Simulation summary

At the OFR2 level, hcp Mg (P63/mmc) (remark: the same as without the splitting, since it has no polar mode) shows a frequency of the highest optical mode at Γ with LO–TO splitting of 262 cm-1.
Measurements on CdF2 (Fm-3m) find a cohesive energy of 229.8 kcal/mol, or 3.322 eV per atom. According to diffusion Monte Carlo, fluorite CdF2 (Fm-3m) (on the r2SCAN structure) has an atomization energy per atom of 3.39 eV atom⁻¹.
At the MS2 level, C15 Co2Zr (Fd-3m) shows a magnetization M of 0.58 μ_B/atom.
Measurements on CsBr (Pm-3m) find a static permittivity of 6.51 (298 K, at 2 MHz). At the DFT-HSE06 level, CsCl-type CsBr (Pm-3m) shows an ε(0) of 8.6.
In experiments on CsGeI3 (R3m), the volume is 42.79 Å³/atom (293 K, diffraction). At the r²SCANh level, rhombohedral perovskite cesium germanium triiodide shows a V/N of 44.7 Å3/atom.
When ThSi2 (P6/mmm) is measured, the volume is 19.35 Å³/atom (diffraction). At the AM05 level, AlB2-type thorium disilicide shows a V/N of 19.8 Å3/atom.
According to LAK, pyrite-type nickel disulfide has an elastic stiffness constant C33 of 152 GPa, an elastic stiffness constant C44 of 58.6 GPa and an elastic stiffness constant C66 of 58.6 GPa.
According to BLYP, scheelite-type europium(II) tungstate has a local spin moment on Eu of 6.65 μ_B and a local spin moment on W of 0.06 μ_B.
In the lab, NiGd (Cmcm) shows a saturation moment per atom of 3.7 μB (bulk magnetization). According to DFT-r2SCAN, NiGd (Cmcm) has a magnetization M of 3.72 μ_B/atom.
At the optB88-vdW level, Tl2Hg3Te4 (C2/c) shows a ΔEf of -0.16 eV atom⁻¹.
As measured, HfSi (Pnma) has a formation enthalpy of -142 kJ/mol (298 K). At the DFT-HSE06 level, FeB-type HfSi (Pnma) shows a ΔEf of -0.88 eV atom⁻¹.
As measured, Pb2RbCl5 (P21/c) has a band gap of 4.83 eV (monoclinic). At the an optimally tuned hybrid with spin-orbit coupling level, Pb2RbCl5 (P21/c) (geometry from r2SCAN plus rVV10 nonlocal correlation) shows a calculated minimum vertical gap between the valence and conduction bands of 5.26 eV.
At the DFT-PBE level, α-IrV shows a local spin moment on V of 0.00 μ_B.
Experimentally, EuK2GeSe5 (P21/c) has a volume of 29.22 Å³/atom (167 K, diffraction). According to DFT-PBE, EuK2GeSe5 (P21/c) (remark: it relaxed far from the starting structure) has a V/N of 30.0 Å3/atom.
In the lab, B6O (R-3m) shows a = 5.374, c = 12.331 Å (diffraction). According to DFT-r2SCAN, alpha-boron suboxide has a unit-cell parameter a of 5.372 Å and a cell length c of 12.280 Å.
According to PBE+D3, BiCu3O8Se2Cl (Pmmn) has a ΔEf of -0.79 eV atom⁻¹.
In the lab, Ho (P63/mmc) shows a shear modulus of 26.3 GPa (hexagonal), a Young's modulus of 64.8 GPa (hcp, 300 K), a Poisson's ratio of 0.255 (derived from other measured elastic data), a C11 of 76.5 GPa (single crystal), a C12 of 25.6 GPa (295 K, measured values compiled by Hearmon) and a C13 of 21 GPa (295 K, measured values compiled by Hearmon). At the revTPSS level, hcp holmium (P63/mmc) shows a G_iso of 29.4 GPa, an E_iso of 72.1 GPa, a ν (polycrystalline) of 0.228, an elastic stiffness constant C11 of 80.1 GPa, an elastic stiffness constant C12 of 22.2 GPa and an elastic stiffness constant C13 of 25.2 GPa.
At the DFT-PBE level, B11 ZrAg (P4/nmm) shows a ΔEf of -0.14 eV atom⁻¹.
Experiment gives EuTe (Fm-3m) a bulk modulus of 35.7 GPa (77.6 K). At the HSEsol level, rock salt europium telluride shows a bulk modulus B0 of 37 GPa.
At the LAK level, D022 vanadium trialuminide shows a local spin moment on V of 0.00 μ_B.
In experiments on ZnAl2O4 (Fd-3m), a = 8.08 Å (spinel). At the r²SCANh level, ZnAl2O4 spinel (Fd-3m) shows a unit-cell parameter a of 8.058 Å.
When Ga4Pb4GeS12 (P-421c) is measured, the volume is 23.43 Å³/atom (293 K, diffraction). At the DFT-r2SCAN level, Ga4Pb4GeS12 (P-421c) shows a V/N of 24.2 Å3/atom.
According to SCAN, C15 V2Hf (Fd-3m) has a ΔEf of 0.03 eV atom⁻¹.
At the HISS level, marcasite-type OsP2 (Pnnm) (on the r2SCAN structure) shows a calculated minimum vertical gap between the valence and conduction bands of 2.12 eV.